Calculated properties

compound	symmetry	case	experiment	functional	result
MnAl	P4/mmm	-	a = 2.773, c = 3.608 Å (powder, synchrotron X-ray diffraction)	PBEsol	unit-cell parameter a 2.730 Å; unit-cell edge length c 3.417 Å
A15 Nb3Pt	-	Hf incorporated on the Nb sublattice (Hf_Nb), substituted fraction x = 1/24	-	r²SCAN	unit-cell parameter a 5.180 Å; average distance from the dopant site to its 14 nearest neighbors 3.026 Å; relative change in mean atomic volume 0.519 %
θ-aluminium oxide	-	H incorporated on the O sublattice (H_O) (site 1 of 3), dopant: H, 8.33%	-	HSE06	unit-cell parameter a 11.71 Å; cell length b 2.909 Å; unit-cell edge length c 5.808 Å; average distance from the dopant site to its 3 nearest neighbors 1.860 Å; relative change in mean atomic volume 1.522 %
Ni4PdGa3	P4/mmm	-	-	r²SCAN	unit-cell parameter a 3.805 Å; unit-cell edge length c 6.693 Å; crystal density 9.430 g cm⁻³; mean nearest-neighbor separation 2.499 Å; mean bond length at the Ga site for 12-fold coordination 2.571 Å
rock-salt scandium monosulphide	-	-	a = 5.19 Å (NaCl type, 298 K)	PBEsol	unit-cell parameter a 5.147 Å
Al4 Ni1 Pt1 Ru2	P4mm	-	-	r²SCAN	unit-cell parameter a 3.015 Å; unit-cell edge length c 11.58 Å; crystal density 8.890 g cm⁻³; mean nearest-neighbor separation 2.536 Å; shortest interatomic contact 2.492 Å
Al4 Ga1 In3 N8	Cm	-	-	r²SCAN	unit-cell parameter a 22.11 Å; cell length b 3.263 Å; unit-cell edge length c 5.681 Å
dicalcium cuprate	Immm	P incorporated on the O sublattice (P_O) (next to 2 Cu), substituted fraction x = 1/15	-	r²SCAN	unit-cell parameter a 3.413 Å; cell length b 3.933 Å; unit-cell edge length c 12.04 Å; average distance from the dopant site to its 2 nearest neighbors 2.196 Å; relative change in mean atomic volume 7.973 %
C8 Ta7 V1	P-1	Si incorporated on the C sublattice (Si_C) (site 4 of 4), substituted fraction x = 1/16	-	r²SCAN	unit-cell parameter a 3.169 Å; cell length b 5.481 Å; unit-cell edge length c 10.48 Å; average distance from the dopant site to its 6 nearest neighbors 2.426 Å; relative change in mean atomic volume 2.893 %
InGa3P2Sb2	C2	Sn substituting for In, 1 in 4	-	r²SCAN	unit-cell parameter a 13.03 Å; cell length b 5.925 Å; unit-cell edge length c 5.944 Å; average distance from the dopant site to its 4 nearest neighbors 2.719 Å; relative change in mean atomic volume 0.971 %
Ba1 Cu2 Ge2 Y1	P-3m1	Rb incorporated on the Ba sublattice (Rb_Ba), substituted fraction x = 1/4	-	r²SCAN	unit-cell parameter a 4.376 Å; unit-cell edge length c 8.084 Å; average distance from the dopant site to its 20 nearest neighbors 3.871 Å; relative change in mean atomic volume 0.702 %
Nb2 Pt1 Si2	C2/m	-	-	r²SCAN	unit-cell parameter a 10.17 Å; cell length b 3.746 Å; unit-cell edge length c 9.328 Å
Pb5 Se2 Te3	Fmmm	In incorporated on the Pb sublattice (In_Pb) (next to 5 Se and 1 Te), substituted fraction x = 1/15	-	r²SCAN	unit-cell parameter a 6.408 Å; cell length b 6.409 Å; unit-cell edge length c 31.73 Å; average distance from the dopant site to its 6 nearest neighbors 3.140 Å; relative change in mean atomic volume -0.688 %
Hf2CoCu	P4/mmm	-	-	r²SCAN	unit-cell parameter a 3.180 Å; unit-cell edge length c 6.418 Å; crystal density 12.27 g cm⁻³; mean nearest-neighbor separation 2.754 Å; mean bond length at the Cu site for 14-fold coordination 2.956 Å
stannite-type Cu2CdSnTe4	-	I incorporated on the Te sublattice (I_Te), substituted fraction x = 1/16	-	r²SCAN	unit-cell parameter a 6.272 Å; unit-cell edge length c 12.47 Å; average distance from the dopant site to its 4 nearest neighbors 2.912 Å; relative change in mean atomic volume 1.382 %
F2 La2 O1 Se1	R-3m	-	a = 4.181, c = 44.782 Å (single crystal, single-crystal X-ray diffraction)	r²SCAN	unit-cell parameter a 4.154 Å; unit-cell edge length c 44.63 Å
Co3 Hf2 Sc2	R-3m	-	-	r²SCAN	unit-cell parameter a 4.398 Å; unit-cell edge length c 21.10 Å; crystal density 8.788 g cm⁻³; mean nearest-neighbor separation 2.635 Å; shortest interatomic contact 2.608 Å
C40 tungsten silicide	-	Pd incorporated on the Si sublattice (Pd_Si), substituted fraction x = 1/18	-	r²SCAN	unit-cell parameter a 4.648 Å; unit-cell edge length c 6.514 Å; average distance from the dopant site to its 10 nearest neighbors 2.635 Å; relative change in mean atomic volume 1.492 %
Au4 In1 Sn2	Pbam	Pt incorporated on the Au sublattice (Pt_Au) (next to 2 Au, 2 In and 3 Sn), substituted fraction x = 1/16	-	r²SCAN	unit-cell parameter a 7.577 Å; cell length b 10.25 Å; unit-cell edge length c 4.071 Å; average distance from the dopant site to its 7 nearest neighbors 2.748 Å; relative change in mean atomic volume -0.964 %
Mg2 Se1 Te3 Zn2	P1	In incorporated on the Mg sublattice (In_Mg) (next to 1 Se and 3 Te), substituted fraction x = 1/12	-	r²SCAN	unit-cell parameter a 4.360 Å; cell length b 7.535 Å; unit-cell edge length c 7.653 Å; average distance from the dopant site to its 4 nearest neighbors 2.840 Å; relative change in mean atomic volume 0.882 %
MnFe7	Cmmm	-	-	PBEsol	unit-cell parameter a 2.778 Å; cell length b 3.930 Å; unit-cell edge length c 15.82 Å; crystal density 8.571 g cm⁻³; mean nearest-neighbor separation 2.407 Å; shortest interatomic contact 2.407 Å
Cu7BiO12	Im-3	-	-	r²SCAN	unit-cell parameter a 7.269 Å
Ti2Cu3Al3	Pmmm	-	-	r²SCAN	unit-cell parameter a 3.838 Å; cell length b 3.910 Å; unit-cell edge length c 7.521 Å
Ag2ZnI4	Pmn21	-	-	HSE06	unit-cell parameter a 9.278 Å; cell length b 7.747 Å; unit-cell edge length c 7.404 Å
La8IrPt5	I-4	Hf substituting for La (next to 3 Pt), 12.5% Hf	-	r²SCAN	unit-cell parameter a 8.950 Å; unit-cell edge length c 9.245 Å; average distance from the dopant site to its 3 nearest neighbors 2.777 Å; relative change in mean atomic volume -3.067 %
α-molybdenum diboride	-	Zr incorporated on the Mo sublattice (Zr_Mo), substituted fraction x = 1/18	-	r²SCAN	unit-cell parameter a 3.030 Å; unit-cell edge length c 3.327 Å; average distance from the dopant site to its 12 nearest neighbors 2.441 Å; relative change in mean atomic volume 0.940 %
Ag3 Au8 Sr1	Cm	-	-	r²SCAN	unit-cell parameter a 9.557 Å; cell length b 5.511 Å; unit-cell edge length c 9.632 Å
C3S	P63mc	Al incorporated on the Si sublattice (Al_Si), substituted fraction x = 1/4	-	r²SCAN	unit-cell parameter a 7.290 Å; unit-cell edge length c 5.261 Å; average distance from the dopant site to its 4 nearest neighbors 1.763 Å; relative change in mean atomic volume -1.117 %
Ca2Al2O5	Ima2	Zr substituting for Ca, 1 in 8	-	HSE06	unit-cell parameter a 14.18 Å; cell length b 5.417 Å; unit-cell edge length c 5.269 Å; average distance from the dopant site to its 7 nearest neighbors 2.389 Å; relative change in mean atomic volume -0.364 %
PuRu2Si2	I4/mmm	Ge substituting for Si, 1 in 10	-	PBEsol	unit-cell parameter a 4.104 Å; unit-cell edge length c 9.725 Å; average distance from the dopant site to its 5 nearest neighbors 2.448 Å; relative change in mean atomic volume 0.626 %
Mg2 N4 Si1 Sn1	I-42m	P incorporated on the N sublattice (P_N), dopant: P, 5%	-	HSE06	unit-cell parameter a 4.544 Å; unit-cell edge length c 9.608 Å; average distance from the dopant atom to the nearest neighboring atom 2.158 Å; relative change in mean atomic volume 3.310 %
Zr3Pd5	P4/mmm	-	-	r²SCAN	unit-cell parameter a 3.462 Å; unit-cell edge length c 11.72 Å; crystal density 9.525 g cm⁻³; mean nearest-neighbor separation 2.796 Å; shortest interatomic contact 2.758 Å